formula & symmetry & case & method & remark & ω$_{max}$(Γ) [cm⁻¹] & measured \\
\hline
K2GeH6 & P-3m1 & - & DFT (PBEsol) & without LO-TO splitting & 1639 & - \\
BaSiTeO6 & P-6c2 & - & DFT (r2SCAN) & without LO-TO splitting & 815 & - \\
tantalum monosulfide & P-6m2 & - & DFT (PBEsol) & without LO-TO splitting & 354 & - \\
LaPtSn & P-6m2 & - & HSEsol & without LO-TO splitting & 182 & - \\
ZrPtAg & I4mm & on the lattice of TiPtAg & DFT (r2SCAN) & without LO-TO splitting & 240 & - \\
rutile VO2 & P42/mnm & +1.5% biaxial strain in the (110) plane, other dimensions held & DFT (PBEsol) & without LO-TO splitting & 663 & unstrained VO2 (low-temperature phase, P21/c): highest zone-centre phonon = 710 cm⁻¹ (infrared-active, E perpendicular to a_m, infrared spectroscopy) \\
zincblende aluminum antimonide & - & -3.6% biaxial strain in the (001) plane & DFT (PBEsol) & without LO-TO splitting & 330 & unstrained AlSb (F-43m): highest zone-centre phonon = 319 cm⁻¹ (infrared reststrahlen reflectivity) \\
WAlO$_4$ & Cmmm & -2% biaxial strain in the (001) plane & DFT (PBEsol) & without LO-TO splitting & 915 & - \\
Zr$_2$N & P-3m1 & - & DFT (r2SCAN) & without LO-TO splitting & 488 & - \\
HfIrCoAl & F-43m & - & DFT (PBEsol) & without LO-TO splitting & 284 & - \\
MnAu$_5$ & P-62m & at 6 GPa & MACE-MPA-0 (machine-learned potential) & without LO-TO splitting & 163 & - \\
Be$_3$ZnS$_2$Se$_2$ & R3m & -3% biaxial strain in the (0001) plane & DFT (PBEsol) & without LO-TO splitting & 629 & - \\
ScMo5 & P4/mmm & - & DFT (PBEsol) & without LO-TO splitting & 261 & - \\
Rb2HfCl6 & P-3m1 & - & PET-OMat-S (machine-learned potential) & without LO-TO splitting & 319 & - \\
ScIn$_2$AlN$_4$ & I-4 & - & DFT (PBEsol) & without LO-TO splitting & 651 & - \\
Cd$_3$SnSe$_4$ & I-42m & -1% uniaxial strain along [100] & DFT (r2SCAN) & without LO-TO splitting & 174 & - \\
ordered Al$_{0.4}$Sc$_{0.6}$N & C2/m & - & DFT (r2SCAN) & without LO-TO splitting & 745 & - \\
Mg$_4$RhCu & I422 & +2.25% shear strain between [110] and [001] & PET-OMat-S (machine-learned potential) & without LO-TO splitting & 282 & - \\
AgLiHgSiSe$_4$ & I-4 & - & DFT (r2SCAN) & without LO-TO splitting & 421 & - \\
Ti$_3$Co$_2$In$_3$ & P-62m & - & MACE-MPA-0 (machine-learned potential) & without LO-TO splitting & 219 & - \\
6H-silicon carbide & - & - & DFT (PBEsol) & without LO-TO splitting & 933 & SiC (3C (zinc blende), F-43m): highest zone-centre phonon = 797.5 cm⁻¹ (292 K, FTIR reflectance) \\
Cd$_2$Zn$_3$S$_3$Se$_2$ & R3m & - & PET-MAD-S 1.6 (machine-learned potential) & without LO-TO splitting & 320 & - \\
Zn$_6$Te$_5$S & Cm & -1% biaxial strain in the (001) plane & HSE06+D3(BJ) & without LO-TO splitting & 302 & - \\
Mg$_4$CuGa & I422 & - & DFT (r2SCAN) & without LO-TO splitting & 272 & - \\
SrLaInSn & F-43m & - & BEEF-vdW & without LO-TO splitting & 116 & - \\
Cu$_2$GaAlSe$_4$ & I-4 & +1.8% shear strain between [110] and [001] & PET-OMAD-S (machine-learned potential) & without LO-TO splitting & 342 & - \\
ordered Ge$_{0.25}$Si$_{0.75}$ & P2/m & -1.5% biaxial strain in the (010) plane, other dimensions held & PET-OMat-S (machine-learned potential) & without LO-TO splitting & 506 & Ge0.25Si0.75 (diamond-type random alloy, Fd-3m): highest zone-centre phonon = 502 cm⁻¹ (film, 300 K, Raman scattering) \\
Au$_3$AsSe$_4$ & P-43m & - & DFT (PBEsol) & without LO-TO splitting & 155 & - \\
MgIn$_2$GeN$_4$ & I-42m & -1% biaxial strain in the (100) plane & DFT (PBEsol) & without LO-TO splitting & 684 & - \\
IrIn$_2$ & C2/m & - & hybrid DFT (HSE06) & without LO-TO splitting & 186 & - \\
MoPt$_2$Zn & P4/mmm & - & PET-OMat-S (machine-learned potential) & without LO-TO splitting & 221 & - \\
SiSSe & C2/m & at 1 GPa & HSE06+D3 & without LO-TO splitting & 594 & - \\